Computed values

According to PBEsol, O-site N (N_O) (site 6 of 6) in HfWO₅ in Pmm2 (10% N-doped) (remark: doubtful) has a highest spin moment of any atom of 0.591 μ_B. At the PBE+D3(BJ) level, MnBi₂Te₄ in R3̄m shows a highest spin moment of any atom of 4.061 μ_B. In experiments on it, the ordered moment is 4.04 μB (for Mn, 10 K, neutron powder diffraction). At the HSE06 level, Se-site Sb (Sb_Se) in ZrSe₂ in P3̄m1 (+0.75% biaxial strain in the (0001) plane, 1/18 doping) shows a highest spin moment of any atom of 0.104 μ_B. According to PBEsol+U, a (001)-oriented NaMnF₄ surface in P2₁/c (thickness t = 11.2 Å) has a highest spin moment of any atom of 3.787 μ_B. At the LDA level, a sheet of NiBr2 in R-3m (1 layer) shows a highest spin moment of any atom of 1.346 μ_B. At the r2SCAN level, Mn₂V₂O₇ in C2/m shows a highest spin moment of any atom of 3.830 μ_B. In experiments on Mn2V2O7 (alpha, triclinic, P-1), the ordered moment is 5.19 μB (single crystal, for Mn, 4 K, single-crystal neutron diffraction refinement). At the HSEsol level, CuZnO2 in P-4m2 shows a highest spin moment of any atom of 0.636 μ_B. At the vdW-DF2 level, the (010) surface of TiVO4 in Cmmm (6.6 Å film) shows a highest spin moment of any atom of 0.984 μ_B. According to PBEsol, C substituting for O in rutile HfO2 in P42/mnm (1 in 16) (remark: doubtful) has a highest spin moment of any atom of 0.457 μ_B. At the LDA level, Cs₂AgTiF₆ in Fm3̄m shows a highest spin moment of any atom of 0.735 μ_B. According to r2SCAN, N substituting for O (next to 1 Ge and 2 Sn) in SnGeO4 in P2/c (1 in 16) (remark: doubtful) has a highest spin moment of any atom of 0.662 μ_B. At the HSEsol level, CrBr3 in R-3 shows a highest spin moment of any atom of 3.114 μ_B. Experiment gives it an ordered moment of 2.74 μB (rhombohedral layered, for Cr, 6 K, neutron powder diffraction). According to PBE+D3(BJ), the neutral Ga vacancy (V_Ga) in In₃GaSe₃S in P3m1 (32-atom supercell) has a highest spin moment of any atom of 0.076 μ_B. According to LDA, a sheet of CrSiTeS2 (remark: not the ground state) has a highest spin moment of any atom of 3.357 μ_B. At the optB88-vdW level, CsTiBr3 in P63/mmc shows a highest spin moment of any atom of 1.205 μ_B. At the HSE06 level, NbVO₄ in I4₁md shows a highest spin moment of any atom of 1.465 μ_B. According to PW91, EuPd₂Si₂ in I4/mmm has a highest spin moment of any atom of 6.954 μ_B. At the r2SCAN level, β-CsCrCl₃ (remark: not the ground state) shows a highest spin moment of any atom of 3.749 μ_B. In the lab, CsCrCl3 (phase not stated) shows an ordered moment of 3.2 μB (for Cr, neutron diffraction). At the PBEsol+D3(BJ) level, the neutral In vacancy (V_In) (site 2 of 2) in In₂GaAl₂P₅ in Cm (30-atom supercell) shows a highest spin moment of any atom of 0.561 μ_B. According to r2SCAN, the (001) surface of V4GaS8 in F-43m (4.8 Å film) has a highest spin moment of any atom of 1.292 μ_B. At the rev-vdW-DF2 level, FePS₃ in C2/m (remark: doubtful: the moment doesn't fit the electron count, so bands are partly filled on this k-mesh) shows a highest spin moment of any atom of 3.090 μ_B. As measured, it has an ordered moment of 4.52 μB (monoclinic layered, single crystal, for Fe, 2 K, single-crystal neutron diffraction). At the optB88-vdW level, FeSbO₄ in Cmmm shows a highest spin moment of any atom of 3.926 μ_B. According to PBE, V substituting for Ti in Ba4Ti2PtO10 in Cmce (1 in 4) (remark: doubtful) has a highest spin moment of any atom of 0.624 μ_B. According to PBEsol, a sheet of GeCr2SiSe6 has a highest spin moment of any atom of 2.813 μ_B.